Calculated properties

At the HSE level, Mg2Cd3S5 in Imm2 (+2% biaxial strain in the (100) plane) shows a calculated E_gap of 2.57 eV. At the r²SCAN level, Cu2AlGaS4 in I-4 shows a static k value of 8.8. At the GGA-PBEsol level, Ca3SnS4 in P4/mmm shows a lowest zone-centre optic mode frequency (negative when imaginary) of 59.27 cm^-1. At the r²SCAN level, SbAsN6 in R3 shows an a of 7.049 Å, a cell length c of 6.568 Å, a ρ of 4.948 g/cc, an average nearest-neighbor distance ⟨d_NN⟩ of 1.580 Å, a min. Sb–1NN distance of 2.160 Å and a maximum first-shell bond length around antimony of 2.160 Å. At the GGA-PBEsol level, Mg5Au in P4/mmm shows a lowest zone-centre optic mode frequency (negative when imaginary) of 75.10 cm^-1, an ab-plane electron-phonon resistivity at 300 K of 6.354 μΩ·cm, a phonon resistivity ρ_ph parallel to c at T = 300 K of 7.820 μΩ·cm, an EPC constant λ of 0.352 and an electron MFP at 300 K of 15.13 nm. At the r²SCAN+SOC level, TaTiVN3 in P-6 shows a density of states within about 0.2 eV of the Fermi energy of 0.241 states/eV per atom. As measured, unstrained MgTiO3 (R-3) has a volume of 10.25 Å³/atom (diffraction). At the optPBE-vdW level, LiNbO3-type MgTiO3 in R3c (+1% biaxial strain in the (10-10) plane) shows a V/N of 10.6 Å^3/atom. At the r²SCAN level, SrRuTeO6 in P312 (at 20 GPa) shows a V/N of 12.1 Å^3/atom. At the PET-OMAD-S (machine-learned potential) level, Ga3AlSb2P2 in Cmm2 shows a Hill shear modulus of 33.59 GPa, a Hill-averaged Young's modulus of 85.37 GPa, a polycrystalline Poisson's ratio ν (Hill average) of 0.271, an empirically estimated Vickers hardness of 5.071 GPa, a polycrystalline longitudinal elastic wave velocity v_l of 4.789 km/s and an isotropic aggregate V_S of 2.684 km/s. According to DD-r²SCANH+SOC, CsSrH2F in P4/mmm (at 0.5 GPa) has a calculated minimum direct band gap of 5.403 eV. At the LDA level, RbLiZnF6 in P312 (-1.5% uniaxial strain along [0001]) shows a V/N of 13.7 Å^3/atom. According to MACE-MPA-0 (machine-learned potential), HfPtZn2 in F-43m (remark: without LO-TO splitting) has a top zone-centre optical mode of 167 cm^-1.